* Ir₂SrB₂ (Fddd): HSE06 computed band gap 0.00 eV
* Bi₂SrO₆ (P3̄1m), at 7.5 GPa: PBEsol mean electron effective mass 0.36 electron masses
* C6N6O3 (P21), at 2 GPa: r2SCAN+D4 computed smallest direct gap 3.029 eV
* Sc4NbGa3 (I4/mmm): MACE-MPA-0 (machine-learned potential) (remark: without LO-TO splitting) highest zone-center phonon frequency 233 cm⁻¹
* Li₂Au₂La (I4/mmm), under biaxial strain of -0.8% in the (001) plane: PBEsol+D3(BJ) density of states within about 0.2 eV of the Fermi level 0.455 states/eV per atom, energy relative to the unstrained cell 0.798 meV/atom, mean in-plane stress, positive in tension -0.791 GPa
* AgHg₈ (I4/mmm): r²SCAN density of states within about 0.2 eV of the Fermi level 0.296 states/eV per atom
* tetragonal spinel V₂ZnO₄, +3% biaxial strain parallel to (100), zero out-of-plane strain: r²SCAN density of states within about 0.4 eV of the Fermi level 0.430 states/eV per atom, largest spin moment on one atom 1.778 μB [measured: unstrained V2ZnO4 (I41/amd): ordered moment 0.65 μB (for V, 1.8 K, neutron powder diffraction)]
* Ni₃HfSi₄ (Pm): PBEsol volume 13.5 Å³ per atom